Simulation summary

According to MACE-MPA-0 (machine-learned potential), BeCaO2 (I-42d, tetragonal) has a mean atomic volume of 10.4 A^3/atom. According to PBEsol, MgCd3O4 (Pmmm) (-1.5% biaxial strain in the (001) plane) has a mean atomic volume of 12.1 A^3/atom. According to r2SCAN, Ga2NSb (P3m1, trigonal) has a mean atomic volume of 19.0 A^3/atom. According to MEAM (force field), Co3FeMnNi3 (Cccm, orthorhombic) (biaxially strained by -2% in the (001) plane) has a mean atomic volume of 11.1 A^3/atom. According to HSE06, CuGeTm (P6_3mc, hexagonal) (remark: doubtful) has a mean atomic volume of 18.4 A^3/atom. According to LDA, Fe2Ni9Pt (P4/mmm, tetragonal) has a mean atomic volume of 10.6 A^3/atom. According to rigid-ion Morse (force field), orthorhombic perovskite magnesium metagermanate has a mean atomic volume of 9.4 A^3/atom. When MgGeO3 (C2/c) is measured, the volume is 10.88 Å³/atom (293 K, diffraction). According to rVV10, HfPtS6V (Cm, monoclinic) has a mean atomic volume of 20.2 A^3/atom. At the EAM (force field) level, CrSi2-type Al2W (P = 4 GPa) shows a mean atomic volume of 16.0 A^3/atom. At the SevenNet-l3i5 (machine-learned potential) level, Fe6GaSn (P-6m2, hexagonal) shows a mean atomic volume of 13.1 A^3/atom. At the HISS level, IrInF6 (R-3m) shows a mean atomic volume of 20.4 A^3/atom. According to r2SCAN, CoCuPd4W2 (P4/mmm, tetragonal) has a mean atomic volume of 14.2 A^3/atom. At the SevenNet-l3i5 (machine-learned potential) level, AgNi4Pd (F-43m, cubic) shows a mean atomic volume of 12.9 A^3/atom. According to HSE06, Al2As2In3Sb3 (Cm, monoclinic) (P = 1.5 GPa) has a mean atomic volume of 29.0 A^3/atom. At the r2SCAN+D3(BJ) level, AgGaSe2 (silver selenogallate) (R-3m, rhombohedral) shows a mean atomic volume of 23.4 A^3/atom. Experimentally, AgGaSe2 (I-42d) has a volume of 24.42 Å³/atom (diffraction). At the r2SCAN level, Nb2Pt (P4/nmm, tetragonal) shows a mean atomic volume of 17.2 A^3/atom. At the MEAM (force field) level, NiCu5 (Cmmm) (at 5 GPa) shows a mean atomic volume of 11.3 A^3/atom. At the PBEsol level, Co2Ga2IrMn2Pd (P-4m2, tetragonal) shows a mean atomic volume of 12.8 A^3/atom. According to PBEsol, stannite Ag2Se4SiZn (biaxially strained by -0.5% in the (001) plane) has a mean atomic volume of 23.4 A^3/atom. According to r2SCAN, Li2MnSe4Zr (P2/m, monoclinic) (AFM, alternating (010) planes) has a mean atomic volume of 20.4 A^3/atom. According to rVV10, P2SSe3 (Cm, monoclinic) has a mean atomic volume of 23.9 A^3/atom. According to HSE06, Al2SiSe (I-42d) (at 4 GPa) has a mean atomic volume of 22.1 A^3/atom. At the PBEsol level, Pd2AgS4 (P2/m) shows a mean atomic volume of 18.7 A^3/atom. According to PET-OMAD-S (machine-learned potential), Ag3Ba2Se2Te2 (I4/mmm, tetragonal) has a mean atomic volume of 28.9 A^3/atom. At the PET-OMAD-S (machine-learned potential) level, Ca3Ag2AsP3 (Cm) shows a mean atomic volume of 20.8 A^3/atom. At the PBEsol level, L12 HfPt3 shows a mean atomic volume of 15.8 A^3/atom. In experiments on HfPt3 (P63/mmc), the volume is 15.83 Å³/atom (diffraction). According to PET-MAD-S 1.6+D3(BJ) (machine-learned potential), CH3Cl3Sn (Pnma, orthorhombic) has a mean atomic volume of 19.3 A^3/atom. Experiment gives it a volume of 20.38 Å³/atom (293 K, diffraction). According to PBEsol, SiSn (P4_122, tetragonal) has a mean atomic volume of 26.6 A^3/atom. At the r2SCAN+D3(BJ) level, C6H12S2 (P-1) (at 1.5 GPa) shows a mean atomic volume of 8.8 A^3/atom. At the EAM (force field) level, Ti4AgAl5 (P4/mmm) shows a mean atomic volume of 17.4 A^3/atom. According to rSCAN, Y2O2Te (yttrium oxytelluride) (I4/mmm, tetragonal) (biaxially strained by +2% in the (110) plane) has a mean atomic volume of 19.6 A^3/atom. At the HSE06 level, palmierite-type Ba3Nb2O8 (R-3m, rhombohedral) (P = 4.5 GPa) shows a mean atomic volume of 16.5 A^3/atom. In the lab, Ba3Nb2O8 (R-3m) at ambient pressure shows a volume of 17.29 Å³/atom (diffraction).